Simulation summary

| Crystal | Space group | System | Functional | Remark | Result | lab value |
|---|---|---|---|---|---|---|
| monoclinic tungsten diphosphide | - | uniaxial [010] strain of -0.8% | rev-vdW-DF2 | - | DOS within ~0.2 eV of EF 0.295 states/eV per atom; elastic strain energy 0.783 meV per atom; uniaxial stress σ (positive in tension) -2.201 GPa | - |
| PbGeO2 | No. 8 | at 2 GPa | PBE0@PBE | - | theoretical direct band gap 2.835 eV | - |
| ZrPtS2Se2 | - | sheet, +3% uniaxial strain in its plane, at right angles to a shortest lattice vector, other dimensions held | HSE06@PBE | - | theoretical direct band gap 1.561 eV | - |
| Ru2Cu2Al | No. 139 | - | PBE | - | DOS within ~0.2 eV of EF 1.073 states/eV per atom | - |
| pyrite-type PtSb2 | Pa-3 | - | LAK | doubtful: it includes the strain energy of another functional's geometry | enthalpy of formation -0.48 eV per atom | formation enthalpy = -159.6 kJ/mol (powder, high-temperature direct synthesis calorimetry) |
| KCrBr3 | No. 221 | - | r²SCAN | - | DOS within ~0.2 eV of EF 0.152 states/eV per atom; DOS spin polarization near EF 100 %; highest spin magnetic moment among all atomic sites 3.824 μB | - |
| SnSb | P63/mmc | - | PBE | - | enthalpy of formation 0.03 eV per atom | - |
| TiAgGa2 | Fm-3m | on the lattice of TiAgAl2 | PBE | - | DOS within ~0.2 eV of EF 0.924 states/eV per atom; average electron speed at the Fermi level 2.852 10⁵ m/s; polarization-averaged intraband plasma energy 4.418 eV; product of resistivity and electron mean free path, averaged over directions 9.926 10⁻¹⁶ Ω m² | - |